Calculated properties

r²SCAN gives C2 Pb2 Ti1 Zr3 (P3m1, no. 156) a mean density of states in a window of roughly ±0.2 eV centred on E$_F$ of 0.449 states/eV per atom, a VRH shear modulus G of 77.12 GPa, a Hill Young's modulus E$_H$ of 191.8 GPa, an elastic stiffness coefficient c$_{11}$ of 236.1 GPa, an elastic stiffness coefficient c$_{12}$ of 77.14 GPa and an elastic stiffness coefficient c$_{13}$ of 68.56 GPa.
PBEsol predicts that Be2 Ge1 Sb4 Sn1 (I$\bar{4}$, no. 82) has a cell volume per atom of 26.3 A^3/atom.
PET-OMAD-S (machine-learned potential) gives Cu1 La1 P1 (P6$_3$/mmc, no. 194) a VRH shear modulus G of 74.84 GPa, a Hill Young's modulus E$_H$ of 177.5 GPa, an elastic stiffness coefficient c$_{11}$ of 215.6 GPa, an elastic stiffness coefficient c$_{12}$ of 39.44 GPa, an elastic stiffness coefficient c$_{13}$ of 50.13 GPa and an elastic stiffness coefficient c$_{33}$ of 146.4 GPa.
LDA predicts that C$_{20}$H$_{16}$Br$_2$ (P$\bar{1}$, no. 2) ((001)-plane biaxial strain: +1.6%, cell clamped out of plane) has a calculated energy band gap of 3.27 eV.
r²SCAN+D4 gives C12H10CuN12 (P-1) (+0.75% biaxial strain in the (001) plane) (remark: doubtful) a directional harmonic mean hole mass ⟨1/m$_h$*⟩⁻¹ of 3.024 m_0.
SCAN+rVV10 predicts that Al3 Ga5 N4 Sb4 (R3m, no. 160) (remark: doubtful: it includes the strain energy of another functional's geometry) has an E$_f$ of -0.27 eV atom⁻¹.
r²SCAN+rVV10 predicts that hexagonal BN (ε$_{biax}$ = -3% in the (0001) plane) has a strain-induced change in total energy of 61.59 meV atom⁻¹ and an average in-plane stress (tensile positive) of -39.54 GPa.
r²SCAN gives Ni2 Pd1 Si2 (I4/mmm, no. 139) (P = 6 GPa) a cell volume per atom of 12.5 A^3/atom.
r²SCAN gives Cu6 Ge1 Mg1 (Cmmm, no. 65) (Cmmm configuration) a mass density of 7.887 g/cm3, a mean nearest-neighbour distance of 2.545 Å, a length of lattice vector a of 5.316 Å, a b-axis lattice constant of 15.99 Å and a lattice parameter c of 7.108 Å.
HSE06 gives Ag1 Mg5 (I4/mcm, no. 140) (at the lattice parameters of AgIn$_5$) a calculated energy band gap of 0.00 eV.
HSE06 gives Li3MoO3H3 (R3) a calculated energy band gap of 4.24 eV.
HSE06 predicts that Ga1 S4 V2 (I4$_1$/amd, no. 141) (uniaxially strained by +1% along [110]) has a net magnetic moment μ of 0.00 Bohr magnetons per atom.
WC gives BaMn2NP (Cmcm) (remark: not the ground state) a mean density of states in a window of roughly ±0.2 eV centred on E$_F$ of 0.737 states/eV per atom, a spin polarization near the Fermi level of -22.39 % and a maximum local spin moment of 1.198 Bohr magnetons.
PBEsol gives O6 Pb1 Sr2 Zr1 (I4/m, no. 87) an electron band mass of 0.39 m_0.
HSE06 gives MgCu2TiO4 (I-4) a cell volume per atom of 12.1 A^3/atom.
optB88-vdW predicts that HgPbSTe (R3m) has a cell volume per atom of 36.1 A^3/atom.
LDA gives As2 Te3 (C2/m, no. 12) (remark: doubtful: a label or description may not fit the structure that was computed) a VRH shear modulus G of 22.77 GPa and a Hill Young's modulus E$_H$ of 58.39 GPa.
LDA gives C$_6$H$_9$NO$_4$S (P2$_1$/c, no. 14) a calculated direct gap E$_g$,dir of 3.711 eV.
HSE06 predicts that La3 S4 (Cmmm, no. 65) has a calculated energy band gap of 0.00 eV.
optB86b-vdW gives C$_2$H$_3$AuClN (P2$_1$/m, no. 11) (P = 0.5 GPa) (remark: doubtful) an electron band mass of 1.06 m_0.
optPBE-vdW predicts that Ge2 Hf2 P1 Ti1 Zr3 (Amm2, no. 38) (Amm2 ordering, 33% unlike pairs) (remark: doubtful: it includes the strain energy of another functional's geometry) has an energy difference ΔE with respect to the Amm2 arrangement having 67% dissimilar-atom pairs of 3.994 meV atom⁻¹.
PBEsol gives N8 Si5 Sn1 (F$\bar{4}$3m, no. 216) (remark: without LO-TO splitting) a highest phonon wavenumber at q = 0 (without LO–TO splitting) of 1023 1/cm.
PBEsol gives Ga2 Te5 (I4/m, no. 87) (uniaxially strained by +1% along [100]) a strain-induced change in total energy of 0.350 meV atom⁻¹ and a uniaxial stress (+ tensile, − compressive) of 0.432 GPa.
PBEsol predicts that Co1 Cu5 Pt1 (Cm, no. 8) (ε$_{biax}$ = -1% in the (001) plane) has a d$_{max}$ from Pt to its first coordination shell of 2.628 Å and a (001) out-of-plane strain of 0.976 %.
PBEsol gives Hf1 N2 Zr2 (Immm, no. 71) a Debye temperature from elastic constants of 471.8 K.
r²SCAN+rVV10 gives Cd3 Se1 Te2 (P$\bar{3}$m1, no. 164) a Debye temperature from elastic constants of 220.7 K.
r²SCAN gives Cd3 Hg2 O5 (R3m, no. 160) a calculated energy band gap of 0.00 eV.
r²SCAN+rVV10 gives Cr4 Nb1 Ta11 (Pm$\bar{3}$m, no. 221) (uniaxially strained by +2% along [111]) a calculated energy band gap of 0.00 eV.
PBEsol+DMFT predicts that Co1 Ir1 Ru1 (P3m1, no. 156) (P = 4 GPa) has a long-time d-shell moment in the paramagnet (maximum over sites) of 0.620 Bohr magnetons, a largest unscreened (instantaneous) d-shell local moment of 1.593 Bohr magnetons and a quasiparticle mass enhancement factor m*/m$_b$ of 1.677.
LDA predicts that S4 Se2 Sn2 Zr1 (Cm, no. 8) (uniaxially strained by +0.8% along [010]) has an electron band mass of 0.75 m_0.
In experiments on Ca1 Pb3 (Pm-3m), the volume is 29.25 Å³/atom (diffraction). mBEEF predicts that Ca1 Pb3 (Pm$\bar{3}$m, no. 221) has a cell volume per atom of 29.6 A^3/atom.
r²SCAN predicts that Ge2 Pb1 Si1 (Pmm2, no. 25) (ε$_{biax}$ = +0.75% in the (001) plane) has a mean density of states in a window of roughly ±0.2 eV centred on E$_F$ of 0.068 states/eV per atom, a strain-induced change in total energy of 0.889 meV atom⁻¹ and an average in-plane stress (tensile positive) of 0.742 GPa.